Within PBEsol, the (11-20) surface of Al4P2AsSb (P3m1) (4.0 Å film) is found to have a surface energy of 0.61 J/m2. RuRhCrFeP$_{4}$ (Pm, monoclinic) was studied in MACE-MPA-0 (machine-learned potential), where its formation energy equals -0.56 eV/atom. Within r2SCAN, a neutral bismuth vacancy in Sc$_{6}$RuBi$_{2}$ (P$\bar{6}$2m, hexagonal) (27-atom supercell, elemental reference states) is found to have a formation energy of 3.41 eV. Within PET-OMat-S (machine-learned potential), an iron-on-nickel substitution in Heusler Rh$_{2}$NiSn (1/8 substitution) is found to have a substitution energy of -0.14 eV. A neutral As vacancy (site 1 of 2) in Ga3PAsSb (P3m1) (36-atom cell, from the pure elements) was studied in N12 (remark: doubtful: it includes the strain energy of another functional's geometry), where its formation energy equals 3.23 eV. Within PBEsol, HoCuS$_{2}$ (Pnma, orthorhombic) (remark: not the ground state) is found to have a net magnetic moment of 1.00 μB/atom. A barium-on-yttrium substitution in AlB2-type YB$_{2}$ (1/8 substitution) was studied in r2SCAN, where its substitution energy equals 4.87 eV. Within r²SCAN+SOC, the (001) surface of La5RuTe4 (I4/m) (6.4 Å film) is found to have a density of states within about 0.2 eV of the Fermi level of 0.807 states/eV per atom. a NbSiC$_{2}$(100) slab (Pmn2$_{1}$, orthorhombic) (d$_{slab}$ = 9.5 Å) was studied in HISS, where its calculated band gap equals 0.00 eV. Rh$_{2}$CuAl (P4/mmm, tetragonal) was studied in HSEsol, where its density of states within about 0.4 eV of the Fermi level equals 0.594 states/eV per atom. A sulfur-on-oxygen substitution (site 7 of 7) in La$_{2}$Zr$_{2}$GeO$_{9}$ (C2/m, monoclinic) (1/18 substitution) was studied in SevenNet-0 (machine-learned potential), where its substitution energy equals 2.71 eV. Within WC, Ge substituting for Ga in AuZn4Ga (P4/mmm) (1 in 4) is found to have a density of states within about 0.4 eV of the Fermi level of 0.215 states/eV per atom. AlB2-type BaGa$_{2}$ was studied in HISS+SOC, where its density of states within about 0.4 eV of the Fermi level equals 0.407 states/eV per atom. Within vdW-DF-cx, a (100)-oriented film of BaFeSi$_{3}$ (about 8 Å thick, orientation given in the ordered crystal's axes, with nickel in place of the outermost iron) is found to have a calculated band gap of 0.00 eV. Within GW (G0W0 from r²SCAN), beta-K2SO4-type Ba$_{2}$SiO$_{4}$ is found to have a calculated widest gap near the Fermi level of 6.909 eV and a calculated gap between filled and empty levels of 6.909 eV. Within r2SCAN, Rh$_{3}$Cu$_{3}$Ag (Cmcm, orthorhombic) is found to have a mean distance from Ag to its 12 nearest neighbours of 2.694 Å. A molybdenum-on-tantalum substitution in ScTaCr$_{4}$ (F$\bar{4}$3m, cubic) (dopant: Mo, 25%) was studied in r²SCAN+rVV10, where its density of states within about 0.4 eV of the Fermi level equals 0.557 states/eV per atom. Within SOGGA, a neutral gallium vacancy in In$_{2}$GaP$_{2}$As (Cm, monoclinic) (36-atom supercell, elemental reference states) (remark: doubtful: it includes the strain energy of another functional's geometry) is found to have a formation energy of 3.98 eV. Within PBEsol, ordered Hf$_{0.5}$Ti$_{0.5}$Nb$_{0.5}$Ta$_{0.5}$C$_{2}$ (P$\bar{1}$, triclinic) is found to have a density of states within about 0.4 eV of the Fermi level of 0.291 states/eV per atom, a highest zone-centre vibration of the computed cell of 740.7 cm⁻¹ and an energy of mixing from HfNbTi2C4 and HfNbTa2C4 in the C2/m structure of -15.40 meV/atom. Within HSE12s, a TaRhNiCu(100) slab (I$\bar{4}$m2, tetragonal) (d$_{slab}$ = 3.8 Å) is found to have a work function of 4.93 eV. La$_{2}$NiO$_{4}$ (Cmce, orthorhombic) was studied in PBEsol+SOC, where its density of states within about 0.4 eV of the Fermi level equals 0.278 states/eV per atom, its largest spin moment on one atom equals 0.502 μB and its largest orbital moment on one atom, in size equals 0.083 μB. As measured, La2NiO4 (Cmce) has an ordered moment of 1.7 μB (for Ni, roughly, by neutron diffraction). Within r²SCAN+SOC, a tin-on-indium substitution in Ca$_{3}$Pt$_{8}$In (R3m, rhombohedral) (1/4 substitution) (remark: doubtful: it includes the strain energy of another functional's geometry) is found to have a substitution energy of 0.58 eV. Ba substituting for Sr in Sr2VNbO6 (C2/m) (1 in 6) was studied in HSE06, where its density of states within about 0.4 eV of the Fermi level equals 0.004 states/eV per atom, its net spin moment of the cell equals 6 μB and its largest spin moment on one atom equals 1.514 μB. Within r2SCAN, a barium-on-calcium substitution in ordered Sr$_{0.5}$Ca$_{0.5}$N$_{2}$ (C2, monoclinic) (dopant: Ba, 25%) is found to have a density of states within about 0.4 eV of the Fermi level of 0.463 states/eV per atom.